Computed values

HSE06 with spin-orbit coupling where it matters, at 300 K gives Be4Se3S (space group Pmn21) (carriers: holes) a HSE06 density-of-states hole mass m_dh of 0.61 mₑ.
r²SCAN+rVV10 predicts that CsRh4Pd6Zn4As4 (space group P4/mmm) has a net spin moment of 0.00 μB per atom.
an estimate of Ce³⁺'s light (r²SCAN+U ΔSCF and a learned potential's force constants) predicts that CaGeN2 (space group Pca21) has an estimated ΔE_Stokes(Ce³⁺) of 0.30 eV and an estimated spectral width of each of the two luminescence bands of trivalent cerium at room temperature of 226 meV.
DFT (r2SCAN) gives a (113)-oriented surface of Ti3NiSi3 (space group C2/m) (NM calculation) a surface energy γ of 1.98 J/m².
DFT (r2SCAN) gives BaLuHO2 (space group Imma) a computed VBM–CBM gap of 3.19 eV.
hybrid DFT (HSE06) gives Ga2Al8As5P5 (space group C2) a computed smallest direct gap of 1.98 eV, a theoretical density of 3.39 g/cm3 and a signed distance to the hull of all other phases (positive above) of 8 meV/atom.
DFT (r2SCAN) predicts that Cs3KLi2(PO4)2 (space group P21/m) has an E_f of -2.45 eV per atom.
DFT (r2SCAN) predicts that ScZr2N2 (space group R-3m) has a V/N of 14.3 Å^3/atom.
r²SCAN+rVV10 predicts that a (100)-oriented surface of Ba3ScBi3 (space group Cmce) has a surface energy γ of 0.42 J/m².
DFT (r2SCAN) gives a (011)-oriented surface of FeSi (space group Pnma) a work function of 4.52 eV.
DFT (r2SCAN) gives a (0001)-oriented surface of ScNi3Cu2 (space group P63mc) (NM calculation) a surface energy γ of 1.88 J/m².
DFT (r2SCAN) predicts that Zr6O (space group P-31m) has an elastic shear modulus of 55 GPa and an elastic modulus of 142 GPa.
hybrid DFT (HSE06) predicts that KYO2 (space group P63/mmc) has an E_f of -2.84 eV per atom.
OFR2 gives Fe2As (space group P-62m) a theoretical density of 8.47 g/cm3 and an electronic DOS g(E_F) of 0.53 per eV per atom.
DFT (r2SCAN) gives Hf6NiPd (space group Pm-3) an elastic shear modulus of 21 GPa and an elastic modulus of 60 GPa.
DFT (r2SCAN) gives Ni2Th7O12 (space group P-3m1) a net spin moment of 0.00 μB per atom.
DFT (r2SCAN) predicts that a (0001)-oriented surface of Ti8Ga2C4Bi3 (space group R3m) has a work function of 4.32 eV.
hybrid DFT (HSE06) gives Zn2Ti3O8 (space group P63mc) a computed VBM–CBM gap of 4.04 eV.
r²SCAN+rVV10 gives Ba9H2F16 (space group I4/mmm) an electron band mass of 1.34 mₑ.
r²SCAN+rVV10 gives defect chalcopyrite ZnGa2Te4 a theoretical density of 5.64 g/cm3 and a crystal binding energy relative to isolated atoms of 2.98 eV per atom. Experiment gives it a density of 5.67 g/cm³ (defect chalcopyrite, structure assignment uncertain).
DFT (r2SCAN) gives a (01-11)-oriented surface of PdAu2 (space group P-3m1) a work function of 5.27 eV.
DFT (r2SCAN) predicts that Mg2RhN2 (space group I4/mmm) has a V/N of 11.5 Å^3/atom.
r²SCAN+rVV10 predicts that BaSr2La2YTe6 (space group P-3m1) has a V/N of 35.1 Å^3/atom.
DFT (r2SCAN) gives a neutral Pt vacancy in TaPt5Si (space group P4/mmm) a change in total cell magnetization due to one vacancy of 0.00 μ_B.